Simulation summary

Within CHGNet 0.3.0 (machine-learned potential), NaAgAl2S4 [I-4] (+2% (001) biaxial strain) is found to have a V/N of 22.3 A^3/atom.
La2Ag [I4/mmm] was studied in BLYP, where its V/N equals 33.0 A^3/atom.
In the lab, unstrained WSe2 (P63/mmc) shows a volume of 20.26 Å³/atom (diffraction). Within r2SCAN+D3(BJ), 2H-WSe2 (+2.25% (0001) biaxial strain) is found to have a V/N of 21.3 A^3/atom.
Co2NiPt2Cu [I4/mmm] was studied in PET-OMat-S (machine-learned potential), where its V/N equals 12.8 A^3/atom.
Zr3AlC [Pm-3m] was studied in r²SCAN, where its V/N equals 18.4 A^3/atom.
Mg3Cd3S5Se [P3m1] was studied in GGA-PBEsol, where its V/N equals 24.2 A^3/atom.
In4NAs3 [R3m] was studied in TM, where its V/N equals 24.7 A^3/atom.
PbHg2MgTe4 [I-4] was studied in r²SCAN, where its V/N equals 38.0 A^3/atom.
ScAgSe2 [R3m] (+3% [0001] uniaxial strain) was studied in GGA-PBEsol, where its V/N equals 23.0 A^3/atom.
Sr2MgAu [R3m] was studied in GGA-PBEsol, where its V/N equals 35.9 A^3/atom.
Sc3IrIn2Al3 [P-62m] was studied in GGA-PBEsol, where its V/N equals 19.1 A^3/atom.
Cd5Se3Te2 [R3m] was studied in Stillinger-Weber (force field), where its V/N equals 30.1 A^3/atom.
RbBrCl2 [R-3m] was studied in r²SCAN, where its V/N equals 30.7 A^3/atom.
Sn2PtSe6 [P-3m1] was studied in rVV10, where its V/N equals 25.1 A^3/atom.
Within HSE, Zr4C3O [Cmmm] is found to have a V/N of 12.7 A^3/atom.
Within SOGGA, HgAlSI [P3m1] is found to have a V/N of 28.0 A^3/atom.